PET-OMat-S+D3(BJ) (machine-learned potential) run on YSF [Pnma] finished: volume per atom = 18.9 Å³/atom; vs expt.: YSF (P63/mmc): volume 19.88 Å³/atom (diffraction)
AM05+U run on FeAlF₅ (iron aluminum fluoride) [Immm] finished: net magnetization = 0.57 μ_B/atom
DFT-r2SCAN run on LiYS₂ (lithium yttrium sulfide) [I4₁/amd], ε_biax = -1.6% in the (001) plane finished: volume per atom = 20.2 Å³/atom
DFT-PBEsol run on CsClF₆ [R-3] (remark: doubtful) finished: volume per atom = 17.7 Å³/atom
DFT-PBEsol run on CsRbLi₂S₂ (cesium rubidium lithium sulfide) [P4mm] finished: volume per atom = 24.1 Å³/atom
DFT-r2SCAN run on Au [Im-3m] finished: volume per atom = 17.5 Å³/atom; vs expt.: Au (Fm-3m): volume 16.88 Å³/atom (293 K, diffraction)
PET-OMat-S (machine-learned potential) run on NaGdSe₂ (sodium gadolinium selenide) [R-3m], ε_biax = -2.4% in the (0001) plane finished: volume per atom = 25.8 Å³/atom
PBEsol+DMFT run on intermetallic MnAgZnIn [P4mm], -1.5% uniaxial strain parallel to [110] finished: maximum PM-phase persistent d-shell moment = 3.290 μ_B, instantaneous d-shell moment (maximum over sites) = 3.465 μ_B